{"formula": "tetragonal zirconium titanate", "sg": "I-4m2, tetragonal", "xc": "rigid-ion Morse (force field)", "volume [Å³ per atom]": 12.9}
{"formula": "tetragonal Pd4Te", "sg": "P-421c, tetragonal", "xc": "SevenNet-l3i5 (machine-learned potential)", "volume [Å³ per atom]": 17.7}
{"formula": "Mg8Ga", "sg": "I4/mmm", "xc": "r2SCAN", "volume [Å³ per atom]": 21.5}
{"formula": "Ti2CoAl", "sg": "R3m", "xc": "r2SCAN", "remark": "doubtful", "volume [Å³ per atom]": 15.0}
{"formula": "orthorhombic VW4Si10", "sg": "Fmmm, orthorhombic", "xc": "r2SCAN", "volume [Å³ per atom]": 13.3}
{"formula": "orthorhombic Au2In2Bi", "sg": "Cmc21, orthorhombic", "xc": "PET-MAD-S 1.6 (machine-learned potential)", "volume [Å³ per atom]": 23.9}
{"formula": "monoclinic potassium ditungstate", "sg": "P21/c, monoclinic", "xc": "MACE-MPA-0 (machine-learned potential)", "remark": "doubtful", "volume [Å³ per atom]": 15.5, "lab value": "volume = 14.36 Å³/atom (diffraction)"}
{"formula": "orthorhombic Ni5Al3", "sg": "Pbam, orthorhombic", "xc": "r²SCAN+rVV10", "volume [Å³ per atom]": 11.3}
{"formula": "Ti3AgS6", "sg": "R-3", "xc": "r2SCAN", "volume [Å³ per atom]": 19.6}
{"formula": "cubic V12AlSn3", "sg": "Fm-3, cubic", "xc": "HSE06", "volume [Å³ per atom]": 14.5}
{"formula": "tetragonal Fe7Co", "sg": "I4/mmm, tetragonal", "xc": "r2SCAN", "volume [Å³ per atom]": 11.6}
{"formula": "trigonal CsRbMgFeH6", "sg": "P3m1, trigonal", "xc": "LDA", "volume [Å³ per atom]": 14.5}
{"formula": "AgAuSnTiTe4", "sg": "C2", "xc": "PBEsol", "volume [Å³ per atom]": 32.1}
{"formula": "tetragonal IrCoGa2", "sg": "P4/mmm, tetragonal", "xc": "r²SCAN+rVV10", "volume [Å³ per atom]": 12.6}
{"formula": "tetragonal MgBeSnPbP4", "sg": "I-4, tetragonal", "xc": "SevenNet-0 (machine-learned potential)", "volume [Å³ per atom]": 23.6}
{"formula": "monoclinic Au4Cu2Li3", "sg": "C2/m, monoclinic", "xc": "vdW-DF3-opt1", "volume [Å³ per atom]": 14.5}
{"formula": "trigonal TaNb2VC2", "sg": "P3m1, trigonal", "xc": "PBEsol", "volume [Å³ per atom]": 13.0}
{"formula": "orthorhombic LaYbSe3", "sg": "Cmcm, orthorhombic", "xc": "r2SCAN", "remark": "doubtful: two programs disagree under PBEsol", "volume [Å³ per atom]": 26.8, "lab value": "volume = 26.41 Å³/atom (diffraction)"}
{"formula": "tetragonal Nb7Mo", "sg": "I4/mmm, tetragonal", "xc": "r²SCAN+D3(BJ)-ATM", "volume [Å³ per atom]": 17.5}
{"formula": "BeCu2GeS4", "sg": "C2", "xc": "PET-MAD-S 1.6 (machine-learned potential)", "volume [Å³ per atom]": 17.1}
{"formula": "monoclinic SrCaMnBiO6", "sg": "Cm, monoclinic", "xc": "r2SCAN", "volume [Å³ per atom]": 12.8}
{"formula": "cubic MoWMnAl", "sg": "F-43m, cubic", "xc": "LDA", "remark": "doubtful", "volume [Å³ per atom]": 13.6}
{"formula": "tetragonal HfTe4", "sg": "P4/mcc, tetragonal", "xc": "r2SCAN", "volume [Å³ per atom]": 32.4}
{"formula": "monoclinic Ti2Nb4Ni9", "sg": "Cm, monoclinic", "xc": "r2SCAN", "volume [Å³ per atom]": 13.1}